Crystal & Space group & Case & Theory & Volume per atom [A^3/atom] & experiment \\
\hline
zinc blende BP & - & +2.4% isotropic strain within the (001) plane & PBEsol+D3(BJ) & 11.7 & unstrained BP (F-43m): volume = 11.68 Å³/atom (diffraction) \\
Ruddlesden-Popper Sr$_{2}$TiO$_{4}$ & - & -3% isotropic strain within the (001) plane & rigid-ion Morse (force field) & 13.4 & unstrained Sr2TiO4 (I4/mmm): volume = 13.58 Å³/atom (diffraction) \\
Pt & - & - & DFT-PBE & 15.7 & volume = 15.08 Å³/atom (diffraction) \\
nickeline (NiAs) & P6$_{3}$/mmc & - & MACE-MPA-0 (machine-learned potential) & 14.6 & volume = 14.07 Å³/atom (diffraction) \\
hexagonal Mg$_{3}$N & P6$_{3}$22 & - & DFT (r2SCAN) & 16.1 & - \\
CaF2 & Fm-3m & at 10 GPa & RPBE & 13.1 & CaF2 (Fm-3m) at ambient pressure: volume = 13.59 Å³/atom (diffraction) \\
TiWN2 & P-6m2 & - & DFT (LDA) & 9.6 & - \\
BaAu2 & P6/mmm & +0.5% biaxial strain in the (10-10) plane & MACE-MPA-0 (machine-learned potential) & 29.7 & unstrained BaAu2 (P6/mmm): volume = 27.44 Å³/atom (diffraction) \\
tetragonal CdF$_{2}$ & P4$_{2}$/mnm & - & PET-OMAD-S (machine-learned potential) & 15.3 & CdF2 (Fm-3m): volume = 13.03 Å³/atom (diffraction) \\
B1 ScSe & - & - & DFT-PBEsol & 19.6 & volume = 20.09 Å³/atom (diffraction) \\
B2 HfRu & Pm$\bar{3}$m & - & DFT-PBEsol & 16.4 & volume = 16.77 Å³/atom (diffraction) \\
TiAgIrAl & F-43m & - & DFT-PBEsol & 15.0 & - \\
antifluorite Mg2Sn & Fm-3m & - & SCAN & 25.7 & volume = 25.73 Å³/atom (diffraction) \\
tetragonal KLiTe & P4/nmm & - & PET-OMat-S (machine-learned potential) & 30.4 & volume = 30.12 Å³/atom (diffraction) \\
cubic diamond (C) & - & at 12 gigapascals & DFT (r2SCAN) & 5.5 & C (Fd-3m) at ambient pressure: volume = 5.67 Å³/atom (323 K, diffraction) \\
half-Heusler LiAlSi & - & - & DFT-PBEsol & 17.2 & volume = 17.38 Å³/atom (diffraction) \\
ZnO & - & - & WC & 11.9 & volume = 11.90 Å³/atom (298 K, diffraction) \\
fluorite-type PtAl$_{2}$ & Fm$\bar{3}$m & at 3 gigapascals & AM05 & 16.8 & PtAl2 (Fm-3m) at ambient pressure: volume = 17.20 Å³/atom (diffraction) \\
SiGe & P-3m1 & +2.4% uniaxial strain along [0001] & rSCAN & 21.8 & - \\
IrO2 & P42/mnm & - & SevenNet-0 (machine-learned potential) & 11.0 & volume = 10.68 Å³/atom (diffraction) \\
cubic ZnS & - & +1.2% isotropic strain within the (001) plane & DFT (r2SCAN) & 19.7 & unstrained ZnS (F-43m): volume = 20.51 Å³/atom (diffraction) \\
Nowotny–Juza LiMgAs & - & - & PET-OMAD-S (machine-learned potential) & 19.4 & - \\
Li2O & Fm-3m & -1.2% biaxial strain in the (111) plane & PBE+D3 & 7.7 & unstrained Li2O (Fm-3m): volume = 8.26 Å³/atom (diffraction) \\
cubic Na$_{2}$S & - & -3% isotropic strain within the (110) plane & MACE-MPA-0 (machine-learned potential) & 22.7 & unstrained Na2S (Fm-3m): volume = 23.39 Å³/atom (diffraction) \\